Computed values

1. Zn2GeTe4 (I-42m): DFT-HSE06 calculated smallest direct band-gap energy E_g,dir 1.69 eV, calculated band gap with SOC 0.95 eV
2. orthorhombic Sr4Zr3O10 (No. 61): DFT-HSE06 calculated smallest direct band-gap energy E_g,dir 5.39 eV, calculated band gap with SOC 5.33 eV, calculated density 5.31 g cm⁻³, decomposition energy ΔE_d (compound minus competing phases) 3 meV atom⁻¹
3. monoclinic Sn3Se3S (No. 11): DFT-HSE06 calculated smallest direct band-gap energy E_g,dir 0.30 eV
4. δ-SrSiO3: HSEsol calculated smallest direct band-gap energy E_g,dir 6.23 eV, calculated density 3.92 g cm⁻³, decomposition energy ΔE_d (compound minus competing phases) 16 meV atom⁻¹; vs measured: SrSiO3 (hexagonal SrSiO3): density = 3.65 g/cm³ (single crystal)
5. tetragonal Ca3SnSe4 (No. 123): DFT-HSE06 calculated smallest direct band-gap energy E_g,dir 0.65 eV
6. monoclinic LiTa3O8 (No. 14): DFT-HSE06 calculated smallest direct band-gap energy E_g,dir 5.32 eV, calculated band gap with SOC 5.21 eV
7. monoclinic BiInS2 (No. 11): DFT-HSE06 calculated smallest direct band-gap energy E_g,dir 0.25 eV
8. trigonal BiCuTe2 (No. 156): r2SCANh calculated smallest direct band-gap energy E_g,dir 1.16 eV, calculated density 7.41 g cm⁻³, decomposition energy ΔE_d (compound minus competing phases) 27 meV atom⁻¹
9. arsenopyrite-type IrN2: DFT-HSE06 calculated smallest direct band-gap energy E_g,dir 1.75 eV
10. tetragonal BaO2 (I4/mmm): DFT-HSE06 calculated smallest direct band-gap energy E_g,dir 3.72 eV, calculated band gap with SOC 3.71 eV, calculated density 5.66 g cm⁻³, decomposition energy ΔE_d (compound minus competing phases) -205 meV atom⁻¹; vs measured: density = 5.43 g/cm³ (tetragonal)
11. monoclinic Tl2PbZrSe4 (No. 15): r2SCAN+rVV10 calculated smallest direct band-gap energy E_g,dir 1.36 eV
12. triclinic Te3SeO8 (No. 2): DFT-HSE06 calculated smallest direct band-gap energy E_g,dir 3.99 eV
13. monoclinic Ca2YNbO6 (No. 14): DFT-r2SCAN calculated smallest direct band-gap energy E_g,dir 4.06 eV
14. monoclinic Sn2SiO6 (No. 15): DFT-HSE06 calculated smallest direct band-gap energy E_g,dir 3.89 eV, calculated band gap with SOC 3.89 eV
15. Na2SnTeO6 (P21/c): DFT-HSE06 calculated smallest direct band-gap energy E_g,dir 3.05 eV
16. orthorhombic SmAlO3: DFT-HSE06 (remark: 4f levels left out) calculated smallest direct band-gap energy E_g,dir 6.37 eV, calculated band gap with SOC 6.33 eV
17. Tl2BeGeTe4 (I-42m): DFT-HSE06 calculated smallest direct band-gap energy E_g,dir 0.91 eV, calculated band gap with SOC 0.66 eV
18. monoclinic Al2Ge2O7 (No. 14): DFT-HSE06 calculated smallest direct band-gap energy E_g,dir 5.43 eV
19. ThOSe (P4/nmm): DFT-HSE06 calculated smallest direct band-gap energy E_g,dir 1.57 eV, calculated band gap with SOC 1.33 eV; vs measured: band gap = 1.65 eV (single crystal, single-crystal optical absorption)
20. trigonal ZrGe2O6 (No. 162): DFT-HSE06 calculated smallest direct band-gap energy E_g,dir 5.49 eV
21. orthorhombic Ga5As3Te3 (No. 25): DFT-HSE06 calculated smallest direct band-gap energy E_g,dir 0.36 eV, calculated band gap with SOC 0.33 eV, calculated density 5.42 g cm⁻³, decomposition energy ΔE_d (compound minus competing phases) 18 meV atom⁻¹
22. tetragonal Li2CdSnTe4 (No. 82): DFT-HSE06 calculated smallest direct band-gap energy E_g,dir 1.96 eV, calculated band gap with SOC 1.56 eV
23. triclinic TbCuW2O8 (No. 2): DFT-HSE06 (remark: 4f levels left out) calculated smallest direct band-gap energy E_g,dir 2.78 eV, calculated band gap with SOC 2.67 eV
24. tetragonal In2GeSe (No. 122): DFT-HSE06 calculated smallest direct band-gap energy E_g,dir 0.42 eV